First-principles data

## ordered Mg0.5Cd0.25Zn0.25O [R-3m]
mBJ results
hole effective mass mh* harmonically averaged over directions: 1.587 mₑ

## SnO2 [P-3m1]
HSE06 hybrid DFT results
calculated band gap Eg: 2.96 eV
experiment: SnO2 (P42/mnm): band gap 3.6 eV (300 K, optical)

## YLuCl6 [C2], ε_[100] = +0.5%, uniaxial
PBE+D3(BJ) results
remark: without LO-TO splitting
maximum zone-center phonon frequency (no LO-TO splitting): 262 cm^-1

## fluorite-type NiSi2, (111) biaxial strain, ε = +3%
vdW-DF-C09 results
remark: doubtful
energy relative to the unstrained structure: 17.95 meV/atom

## calcite-type GaBO3, ε_[1-100] = -1.5%, uniaxial
DFT (PBEsol) results
volume: 8.6 Å^3/atom
experiment: unstrained GaBO3 (R-3c): volume 8.53 Å³/atom (100 K, diffraction)

## B1 NaI
rev-vdW-DF2 results
calculated band gap Eg: 3.61 eV
experiment: band gap 5.9 eV (at an uncertain temperature)

## Na2TeCl3Br3 [R3m]
r2SCAN+rVV10 results
hole effective mass mh* harmonically averaged over directions: 1.457 mₑ

## FeCoB2 [P2_1/m]
SevenNet-l3i5 (machine-learned potential) results
volume: 7.9 Å^3/atom

## 2H-AlP
DFT (PBE) results
elastic stiffness constant C33: 168.9 GPa
elastic stiffness constant C44: 37.59 GPa
Poisson's ratio from the Hill-averaged bulk and shear moduli: 0.267
empirically predicted hardness HV: 6.892 GPa
aggregate compressional wave velocity VP: 7.891 km s⁻¹
transverse acoustic velocity vT in polycrystalline form: 4.448 km s⁻¹
experiment: AlP (F-43m): microindentation hardness 5.5 GPa

## ordered In0.5Al0.5N [P-6m2]
SevenNet-l3i5+D3(BJ) (machine-learned potential) results
heat of formation: -0.40 eV/atom

## YCr2CdO6 [Pm]
PBE+U results
magnetic moment per atom: 0.50 μB per atom

## In2GaAs3 [I-4m2], -2.4% equibiaxial strain in (001), other strain components zero
DFT (PBE) results
lowest zone-centre optic mode frequency (negative when imaginary): 45.55 cm^-1